Calculated properties

## tin diselenide, two-dimensional structure, biaxial strain ε∥ = +1%
SevenNet-0 (machine-learned potential) results
wavenumber of the lowest-lying optical phonon at the Brillouin zone centre (negative if imaginary): 107.9 cm-1

## SrAgSF (P4/nmm), under uniaxial strain of -3.6% in the [001] direction
PBEsol results
calculated Eg^dir: 1.229 eV

## NbZrCrN3 (I4mm)
PBE results
atomic volume: 11 A^3/atom

## Eu2STe (P4/mmm)
PBEsol results
D_calc: 6.820 g/cc
nearest-neighbor distance averaged over all atoms: 3.042 Å
lattice parameter a: 4.303 Å
lattice constant c: 6.097 Å
mean distance d_avg of the 6 nearest atoms from the Eu site: 3.045 Å

## silicon carbide (P-6m2)
PBEsol results
atomic volume: 9 A^3/atom
experiment: SiC (R3m): volume = 10.33 Å³/atom (diffraction)

## GaB3N2P2 (P-6m2)
vdW-DF-cx results
electron effective mass: 0.36 m_0

## MgZn3O4 (Cm)
r2SCAN results
D_calc: 4.981 g/cc
nearest-neighbor distance averaged over all atoms: 1.967 Å
lattice parameter a: 10.39 Å
length of lattice vector b: 6.494 Å
lattice constant c: 5.624 Å
lattice angle β of the conventional cell: 90.11 degrees

## Ba2ZrTiO6 (Fm-3m), +0.5% uniaxial strain along [110]
PBE0+D3(BJ) results
calculated band gap Eg: 4.6 eV
experiment: unstrained Ba2ZrTiO6 (alloy, Pm-3m): band gap = 3.3 eV (diffuse reflectance)

## Mn2CoPdSb2 (R3m)
PBE results
D_calc: 7.917 g/cc
nearest-neighbor distance averaged over all atoms: 2.532 Å
lattice parameter a: 4.227 Å
lattice constant c: 21.09 Å
mean distance d_avg of the 8 nearest atoms from the Pd site: 2.670 Å

## NaBaZrBiO6 (F-43m)
LDA results
atomic volume: 14 A^3/atom

## GeSi2O6 (C2), -2.4% axial strain along [001] at fixed cross-section
PBE results
energy relative to the unstrained structure: 2.781 meV atom⁻¹
uniaxial tensile stress (negative in compression): -2.381 GPa

## CdZn3Ni8O16 (P-4m2)
PBE+U results
lattice parameter a: 5.955 Å
lattice constant c: 8.389 Å

## InWO3 (Pm-3m), under uniaxial strain of -0.75% in the [001] direction
LAK results
calculated band gap Eg: 0.0 eV

## MnSbSe2I (C2/m), spins alternating (001) planes
HSE06 results
magnetic moment: 0.0 μB per atom

## B2 sodium iodide
B3LYP results
calculated Eg^dir: 4.164 eV
experiment: NaI (Fm-3m): band gap = 5.8 eV

## NaCl-type rubidium hydride, biaxially strained by +0.75% in the (001) plane
vdW-DF-cx results
wavenumber of the lowest-lying optical phonon at the Brillouin zone centre (negative if imaginary): 409.0 cm-1

## monoclinic Ba2BiTaO6, biaxially strained by -1% in the (001) plane
optB88-vdW results
calculated band gap Eg: 2.4 eV
experiment: Ba2BiTaO6 (R-3): band gap = 3.2 eV (film, 40 nm, optical absorption)

## CoAg3Cu2Sn6 (P-3m1), under uniaxial strain of +2% in the [11-20] direction
PET-OMat-S (machine-learned potential) results
atomic volume: 21 A^3/atom

## spinel Y2CdSe4
PBEsol results
ΔEf: -1.5 eV per atom

## CsCl-type TiFe
r2SCAN results
remark: without LO-TO splitting
ω_max(Γ): 259 cm-1

## Al2Ru (Fm-3m)
PBE results
density of electronic states g(E) within roughly 0.2 eV on either side of the Fermi level: 0.431 states/eV per atom
Fermi-surface average of vF: 7.407 10⁵ m/s
polycrystalline shear modulus in the Voigt-Reuss-Hill approximation: 40.60 GPa
VRH-averaged elastic modulus E: 109.9 GPa
C11: 179.1 GPa
C12: 97.28 GPa

## 2H-CuInO2 (P63/mmc)
r2SCAN+D3(BJ) results
atomic volume: 14 A^3/atom
experiment: CuInO2 (R-3m): volume = 13.60 Å³/atom (diffraction)

## H2ZrWO6 (R-3)
PET-OMAD-S (machine-learned potential) results
remark: without LO-TO splitting
ω_max(Γ): 1290 cm-1

## TiMo3N4 (P2/m), biaxially strained by -0.8% in the (001) plane
optB88-vdW results
density of electronic states g(E) within roughly 0.2 eV on either side of the Fermi level: 0.422 states/eV per atom

## cubic STO (Pm-3m), biaxially strained by -1.5% in the (111) plane
PBE results
atomic volume: 12 A^3/atom
experiment: unstrained SrTiO3 (Pm-3m): volume = 11.91 Å³/atom (diffraction)

## Lu2GaAlO6 (Cm)
PBEsol results
electron effective mass: 0.36 m_0

## HfNiSi4 (R-3m)
PBEsol results
density of electronic states g(E) within roughly 0.2 eV on either side of the Fermi level: 0.324 states/eV per atom

## Tl2Ga2SeTe3 (Pma2)
HSE06@PBE results
calculated band gap Eg: 0.9 eV

## HfPtS4 (P2/m), under uniaxial strain of +1.6% in the [001] direction
MACE-MPA-0+D3(BJ) (machine-learned potential) results
atomic volume: 20 A^3/atom

## Na2PtH4 (I4/mmm), biaxially strained by +1.5% in the (100) plane
PBEsol results
lattice constant c: 6.746 Å
D_calc: 4.443 g/cc
nearest-neighbor distance averaged over all atoms: 1.893 Å
shortest Pt nearest-neighbour distance: 1.650 Å
longest Pt bond length in the first coordination shell: 1.650 Å
relative change in the (100) interplanar spacing: -0.629 %
experiment: unstrained Na2PtH4 (I4/mmm): a = 5.27, c = 6.8 Å (diffraction)

## VNb2CN2 (C2), on the lattice of TaNb2CN2
rSCAN results
density of electronic states g(E) within roughly 0.2 eV on either side of the Fermi level: 0.562 states/eV per atom

## PdHfO3 (R-3), under uniaxial strain of +3% in the [0001] direction
PBE results
lattice parameter a: 5.445 Å
lattice constant c: 15.23 Å
D_calc: 8.485 g/cc
nearest-neighbor distance averaged over all atoms: 2.086 Å
shortest Hf nearest-neighbour distance: 2.038 Å
longest Hf bond length in the first coordination shell: 2.194 Å